DFT results

With r²SCAN+D3(BJ), we obtain for CaYPd₂Sn₂ in No. 164 a formation energy of -0.90 eV per atom. As measured, AgInTe2 (I-42d) has a formation enthalpy of -115.1 kJ/mol, or -0.2982 eV/atom (powder, 298 K, solid-state EMF at 420-489 K). With r2SCAN meta-GGA, we obtain for AgInTe₂ in No. 38 a formation energy of -0.31 eV per atom. With HSE06 hybrid DFT, we obtain for LaIrCoSi₂ in No. 119 (remark: doubtful: it includes the strain energy of another functional's geometry) a formation energy of -0.92 eV per atom. Calculations on HfPd₅Al₄ in No. 123 with vdW-DF3-opt2 yield a formation energy of -0.82 eV per atom.